Q: What does PBE give for Sc2Fe3In9 in Ama2?
A: The volume is 20.7 A^3/atom.

Task: estimate the PBE result for ZrSiC2 in P3m1.
Answer: heat of formation -0.07 eV/atom

Task: estimate the r²SCAN result for MnCo₇ in #123 (remark: doubtful: it includes the strain energy of another functional's geometry).
Answer: heat of formation 0.02 eV/atom

Task: estimate the r²SCAN result for K₂Sb₂Co₂O₇ in #12.
Answer: max. atomic spin moment ms 2.880 μB

Q: What does Tersoff (force field) give for GeSi₂ in #12 (under biaxial strain of -1.5% in the (001) plane)?
A: The volume is 20.5 A^3/atom.

Task: estimate the PBE result for a sheet of GeBi2Te4 (-1% uniaxial strain in its plane, at right angles to a shortest lattice vector).
Answer: calculated bandgap energy 0.34 eV

Q: What does HSE06@PBE give for cubic ruthenium tetroxide?
A: The calculated bandgap energy is 3.71 eV.

Task: estimate the EAM (force field) result for Co2PdNi in R-3m (-2% biaxial strain in the (0001) plane).
Answer: strain energy per atom 10.20 meV/atom and direction-averaged in-plane stress σip (positive for tension) -7.067 GPa

Q: What does LDA give for ordered Hf₀.₅Zr₀.₅NiSi₂ in #6 (under biaxial strain of +1.5% in the (001) plane)?
A: The DOS within ~0.2 eV of EF is 0.311 states/eV per atom.

Task: estimate the PBEsol result for Au3InBi in P2/m (-1% biaxial strain in the (001) plane).
Answer: longest Au–X distance (X = first-shell neighbor) 3.525 angstrom and out-of-plane strain normal to (001) 1.375 %

Task: estimate the r2SCAN+D3(BJ) result for Sc₂InN₃ in #164 (uniaxial ε_[0001] = +2%, ε⊥ = 0).
Answer: direction-averaged hole mass mh (harmonic mean) 0.424 mₑ

Task: estimate the PBE+D3(BJ) result for Sn₃TiS₄Se₄ in #156.
Answer: B0 36 GPa

Q: What does B3LYP give for SnGeO4 in P2/c (-3.6% biaxial strain in the (100) plane, other dimensions held)?
A: The calculated minimum direct band gap is 4.794 eV.

Q: What does PBE give for Li₄TeO₅ in #2?
A: The calculated minimum direct band gap is 3.143 eV.

Q: What does LDA give for Tl₂TeCl₆ in #225 ((001) plane strained biaxially by +1.5%, remaining dimensions unchanged)?
A: The strain energy per atom is 1.182 meV/atom and the direction-averaged in-plane stress σip (positive for tension) is 0.843 GPa.

Task: estimate the PBEsol result for Ge₃Sn₂C₃ in #156.
Answer: DOS within ~0.2 eV of EF 0.320 states/eV per atom

Task: estimate the r²SCAN result for RuCo2Si6 in P-3m1 (+2% biaxial strain in the (11-20) plane) (remark: doubtful).
Answer: strain energy per atom 9.210 meV/atom

Q: What does PET-MAD-S 1.6+D3(BJ) (machine-learned potential) give for PbHfN₂ in #156?
A: The volume is 19.2 A^3/atom.

Q: What does r²SCAN give for ordered W₀.₂₅Mo₀.₇₅O₂ in #10?
A: The calculated bandgap energy is 0.00 eV.

Task: estimate the WC result for LaYAl2O6 in R32.
Answer: volume 10.5 A^3/atom

Task: estimate the PBE result for ordered ZnSe₀.₅Te₀.₅ in #31.
Answer: configurational energy (P3m1 ordering taken as zero) -5.951 meV/atom

Task: estimate the MACE-MPA-0 (machine-learned potential) result for Li₂Ag₄S₃ in #164 (remark: doubtful: it includes the strain energy of another functional's geometry).
Answer: heat of formation -0.28 eV/atom

Task: estimate the GW (G0W0@PBE) result for wurtzite gallium phosphide (+1.5% axial strain in the [11̄00] direction).
Answer: calculated bandgap energy 1.95 eV
As measured, GaP (wurtzite, P63mc) has a band gap of 2.13 eV (nanostructure, 4 K).

Task: estimate the LAK result for WTiC2 in R-3m.
Answer: DOS within ~0.2 eV of EF 0.274 states/eV per atom and average vF 6.655 10⁵ m/s